[PBEsol+D3(BJ)] Zn4STe3 [P-43m]: volume = 25 Å³/atom
[rigid-ion Morse (force field)] Zn4Si3GeO12 [P-1], at 7.5 GPa: volume = 8 Å³/atom
[HSE12s] CrMoAs2 [Pmc2_1], at 4 GPa: volume = 14 Å³/atom
[DFT-r2SCAN] Sn5SSe3Te [R3m], at 4 GPa: volume = 26 Å³/atom
[DFT-PBEsol] Lu2O3 [Cmcm], -3% biaxial strain in the (010) plane: volume = 12 Å³/atom; vs experimental value: unstrained Lu2O3 (I213): volume 13.94 Å³/atom (diffraction)
[PET-OMAD-S (machine-learned potential)] ZnSiP2 [Pna2_1]: volume = 19 Å³/atom
[GFN1-xTB (tight binding)] B2PAs [R3m], -1.2% biaxial strain in the (10-10) plane: volume = 12 Å³/atom
[DFT-r2SCAN] LaZn [Pm-3m]: volume = 26 Å³/atom; vs experimental value: volume 26.37 Å³/atom (diffraction)
[r2SCAN+rVV10] Nb8Re [I4/mmm]: volume = 17 Å³/atom
[DFT-r2SCAN] LuAu2 [P6/mmm]: volume = 21 Å³/atom
[DFT-r2SCAN] NiPtAl2 [P4/mmm]: volume = 13 Å³/atom
[CHGNet 0.3.0 (machine-learned potential)] Pb2CrWO6 [Fm-3m], -1.6% uniaxial strain along [110]: volume = 13 Å³/atom
[EAM (force field)] Fe4PtPd [F-43m], +1% uniaxial strain along [001]: volume = 13 Å³/atom
[PET-OMAD-S (machine-learned potential)] InAlSb2 [R3m]: volume = 32 Å³/atom
[rev-vdW-DF2] SiP2O6F2 [P-3], +0.75% biaxial strain in the (0001) plane: volume = 12 Å³/atom
[PET-MAD-S 1.6 (machine-learned potential)] cubic perovskite LaTiO3, at 16 GPa: volume = 11 Å³/atom; vs experimental value: LaTiO3 (Pm-3m) at ambient pressure: volume 12.05 Å³/atom (diffraction)